GGA-PBE run on AgBP2S6, sheet, -0.75% biaxial strain in its plane finished: lowest optical-branch frequency at the BZ center (negative for an imaginary mode) = 41.33 cm^-1
DFT-LDA run on MgO3Si (C2/m, No. 12) finished: lowest optical-branch frequency at the BZ center (negative for an imaginary mode) = 155.9 cm^-1, average high-frequency dielectric constant = 2.963, long-wavelength index of refraction (isotropic average) = 1.722; vs experimental value: MgO3Si (Pbca): electronic permittivity = 2.66 (along c, 60 K, polarised infrared reflectance); MgO3Si (phase not stated): refractive index = 1.65 (at 589 nm)
GGA-PBE run on Br2ClTl3 (P-6m2, No. 187), (0001) biaxial strain, ε = +1.2% finished: lowest optical-branch frequency at the BZ center (negative for an imaginary mode) = 14.25 cm^-1
GGA-PBEsol run on AgLiCaS2 (silver lithium calcium sulfide) (I-4m2, No. 119) finished: lowest optical-branch frequency at the BZ center (negative for an imaginary mode) = -93.74 cm^-1
SevenNet-l3i5 (machine-learned potential) run on Pb2ZrNbO6 (lead zirconium niobium oxide) (P4/mmm, No. 123) finished: lowest optical-branch frequency at the BZ center (negative for an imaginary mode) = -105.3 cm^-1
r2SCAN meta-GGA run on Cs2PdF6 (cesium palladium fluoride) (Fm-3m, No. 225) finished: lowest optical-branch frequency at the BZ center (negative for an imaginary mode) = 64.86 cm^-1
SevenNet-0 (machine-learned potential) run on Al3P2As (P3m1), -1.5% uniaxial strain along [0001] finished: lowest optical-branch frequency at the BZ center (negative for an imaginary mode) = 83.00 cm^-1
MACE-MPA-0 (machine-learned potential) run on BaPbNb2O6 (P4/mmm) finished: lowest optical-branch frequency at the BZ center (negative for an imaginary mode) = 11.65 cm^-1
rigid-ion Morse (force field) run on SrAl2TiO6 (strontium aluminum titanium oxide) (R32, No. 155) finished: lowest optical-branch frequency at the BZ center (negative for an imaginary mode) = -208.7 cm^-1
GGA-PBEsol run on AsB2Sb (P-4m2, No. 115) finished: lowest optical-branch frequency at the BZ center (negative for an imaginary mode) = 153.4 cm^-1
PET-OMAD-S (machine-learned potential) run on BInN4Sc2 (R-3m, No. 166) finished: lowest optical-branch frequency at the BZ center (negative for an imaginary mode) = -508.0 cm^-1
r2SCAN meta-GGA run on β-N4Si3 finished: lowest optical-branch frequency at the BZ center (negative for an imaginary mode) = 185.1 cm^-1, average high-frequency dielectric constant = 4.005; vs experimental value: electronic permittivity = 4